vdW-DF predicts that a (100) film of Mg2TaN3 (about 10 Å thick ({11-20} on the underlying hexagonal axes), with Ca for the outermost Mg) has an E_vac − E_VBM of 2.6 eV.
r2SCAN meta-GGA gives N_i[0] in SrMg2N2 (P4mm, no. 99) (supercell of 30 atoms) a total magnetization of the cell of 1 μB and a largest atomic spin magnetic moment of 0.293 μB.
r2SCAN meta-GGA predicts that AgGaTe2(11-20) (R3m, no. 160) (slab thickness = 6.7 Å) has an E_vac − E_CBM of 4.6 eV.
r2SCAN meta-GGA gives In_Sn in NiSnF6 (R-3, no. 148) (1 in every 4 substituted) a calculated largest energy gap near the Fermi level of 2.616 eV and a calculated HOMO-LUMO gap of 0.000 eV.
r2SCAN+rVV10 gives ThPbI6 (P-31c, no. 163) an average volume per atom of 44 Å^3/atom.
optB88-vdW gives In substituting for Sn in Pb3SnSe2Te2 (P4mm) (1 in 4) (remark: doubtful: it includes the strain energy of another functional's geometry) an energy of substitution of 0.2 eV.
MS2 predicts that ordered Mg0.75Hg0.25Te (P-43m, no. 215) (remark: doubtful: it includes the strain energy of another functional's geometry) has a formation enthalpy of -0.7 eV/atom.
r2SCAN+rVV10 gives the (001) surface of Rh3Ni2CuAl6 (C2/m) (12.4 Å film) a surface energy γ of 1.9 J m-2.
GGA-PBEsol gives DyPd2Pb (Fm-3m, no. 225) an average volume per atom of 20 Å^3/atom.
MACE-MPA-0 (machine-learned potential) predicts that Si_Pt (4-fold site) in Pd3Pt2NiGe3 (Pm, no. 6) (1 in every 8 substituted) has an energy of substitution of 1.8 eV.
HSE06 hybrid DFT predicts that the (11-20) surface of FrLuS2 (R-3m) (4.0 Å film) has an average nearest-neighbor distance ⟨dNN⟩ of 2.839 Å, a slab thickness between the outermost nuclei of 2.953 Å and a minimum interatomic distance of 2.558 Å.
HSE06 hybrid DFT predicts that Pd_Cu in delafossite CuGaO2 (R-3m, no. 166) (x_Pd = 25%) (remark: doubtful) has a calculated largest energy gap near the Fermi level of 0.812 eV. When undoped CuGaO2 (R-3m) is measured, the band gap is 2.55 eV (powder, optical absorption).
r2SCAN+SOC gives V_Ti[0] (next to 8 Al, 1 Ta and 3 Ti) in Ti5TaAl6 (Cmmm, no. 65) (relative to the pure elements, supercell of 36 atoms) a formation energy E_f of 2.3 eV.
HSEsol predicts that V_Y[0] in YNi4As2 (P42/mnm, no. 136) (supercell of 28 atoms) has a N(E) within ~0.4 eV of EF of 0.516 states/eV per atom.
HSEsol predicts that C15 ScCo2 (remark: doubtful: the cells may be in different spin or electronic states, so their differences needn't come from the stated change) has a N(E) within ~0.4 eV of EF of 0.459 states/eV per atom, a spin polarization near the Fermi level of -38.18 % and a largest atomic spin magnetic moment of 1.672 μB.
HSE06 hybrid DFT predicts that V_N[0] (site 3 of 3) in Hf3Zr2C2N3 (I4mm, no. 107) (relative to the pure elements, supercell of 50 atoms) (remark: doubtful: it includes the strain energy of another functional's geometry) has a formation energy E_f of 3.4 eV.